Compound, Symmetry, Case, Method, Remark, Result, expt.
HfO2, Pca21, -, DFT-PBEsol, -, hole mass (harmonic mean over directions) 1.909 m_e, -
Cs2PdBr3Cl, Amm2, -, DFT-r2SCAN, -, calculated smallest direct gap 1.705 eV, -
SnGeSi2O8, Cmm2, -1% biaxial strain in the (001) plane, optB86b-vdW, -, calculated smallest direct gap 2.709 eV, -
Cu4OS, P-43m, uniaxially strained by -2% along [111], DFT-PBEsol, -, lattice constant a 4.540 Å; density 5.365 g/cm³; mean distance to the nearest neighbour 1.880 Å; shortest distance from S to its first shell of neighbours 2.095 Å; longest distance from S to its first shell of neighbours 2.096 Å; mean transverse strain 0.976 %, -
TaCo3, R-3m, uniaxially strained by +3% along [0001], DFT-PBEsol, -, "density of states within about 0.4 eV of the Fermi level 1.179 states/eV per atom; energy relative to the unstrained cell 14.18 meV/atom; uniaxial stress, positive in tension 13.05 GPa", -
MgCd2HgSe4, Cm, -, SevenNet-l3i5+D3(BJ) (machine-learned potential), -, lowest optical phonon at the zone centre (negative if imaginary) 23.49 cm⁻¹, -
W2Se3Te, P3m1, -, PBE0@PBE, -, calculated smallest direct gap 2.389 eV, -
NaAlSi2N4, I-4, -, DFT-PBE, -, hole mass (harmonic mean over directions) 2.518 m_e, -
TaNb5N6, R32, at a pressure of 6 GPa, DFT-PBE, -, lattice constant a 5.091 Å; lattice constant c 17.21 Å; density 9.408 g/cm³; mean distance to the nearest neighbour 2.215 Å; shortest distance from Nb to its first shell of neighbours 2.218 Å; longest distance from Nb to its first shell of neighbours 2.228 Å, -
ScRuGe2, Fm-3m, -, r2SCAN+SOC, -, density of states within about 0.2 eV of the Fermi level 0.503 states/eV per atom; mean Fermi velocity 4.545 10⁵ m/s, -
CdZnNb2S7, C2, -, optB88-vdW, -, calculated band gap 0.69 eV, -
BiVO4, P-4m2, -, WC, -, density of states at the Fermi level 0.284 states/eV per atom, -
CoPdSi4, R-3m, -, PET-MAD-S 1.6 (machine-learned potential), -, volume 14.1 Å³/atom, -
Hf3SiO8, Immm, -0.8% uniaxial strain along [010], DFT-PBE, -, "energy relative to the unstrained cell 1.066 meV/atom; uniaxial stress, positive in tension -3.419 GPa", -
FeAlN2O8, C2, -, DFT-PBE, doubtful, electron effective mass 4.84 m_e, -
Sn2SiGe3N8, Cm, -, PET-OMAD-S (machine-learned potential), -, volume 10.7 Å³/atom, -
SnSi4Ge5, R3m, ε_biax = -2% in the (0001) plane, DFT-PBE, -, strain normal to the (0001) plane 0.911 %, -
RhCuAl4, P4/mmm, -, MACE-MPA-0 (machine-learned potential), -, volume 16.6 Å³/atom, -
Mg6Se5Te, P3m1, -, SevenNet-0 (machine-learned potential), without LO-TO splitting, highest zone-center phonon 291 cm-1, -
wurtzite CdS, -, ε_biax = -1.6% in the (0001) plane, HSE06@PBE, -, calculated band gap 1.97 eV, "unstrained CdS (hexagonal, P63mc): band gap = 2.42 eV"
InGa3Te4, P3m1, "+1.5% uniaxial strain along [1-100], other dimensions held", PBE+D3(BJ), -, "energy relative to the unstrained cell 1.274 meV/atom; uniaxial stress, positive in tension 0.958 GPa", -
MnAl2O4 spinel, -, -, DFT-PBEsol, -, lattice constant a 8.184 Å; density 4.190 g/cm³; mean distance to the nearest neighbour 1.936 Å, "a = 8.28 Å (spinel), density = 4.077 g/cm³ (galaxite)"
FePtNi2, Pmm2, -, DFT-PBE, -, volume 12.5 Å³/atom, -
VW3, Cmmm, ε_biax = +0.5% in the (001) plane, DFT-PBEsol, -, longest distance from W to its first shell of neighbours 3.153 Å; strain normal to the (001) plane -0.473 %, -
W4Ag, Fmmm, -1.2% biaxial strain in the (001) plane, DFT-PBE, -, longest distance from Ag to its first shell of neighbours 3.295 Å; strain normal to the (001) plane 0.933 %, -
B2 NiSi, -, -, DFT-PBE, -, volume 11.4 Å³/atom, NiSi (Pnma): volume = 12.09 Å³/atom (diffraction)
ZnHfO3, R3c, -, DFT-PBE, -, electron effective mass 0.39 m_e, -
Pb2SSe, R-3m, -, DFT-r2SCAN, without LO-TO splitting, highest zone-center phonon 191 cm-1, -
MoRuN2, P3m1, at a pressure of 15 GPa, DFT-r2SCAN, -, density of states within about 0.2 eV of the Fermi level 0.627 states/eV per atom, -
WMo3STe7, Pm, under +4.5% shear between [010] and [001], rev-vdW-DF2, -, density of states within about 0.4 eV of the Fermi level 0.347 states/eV per atom; energy relative to the unstrained cell 3.736 meV/atom; shear stress 1.042 GPa, -
ScCu2, I41/amd, -, DFT-PBE, -, volume 15.5 Å³/atom, -
L12 PdAu3, -, -, PET-OMat-S (machine-learned potential), -, volume 17.2 Å³/atom, -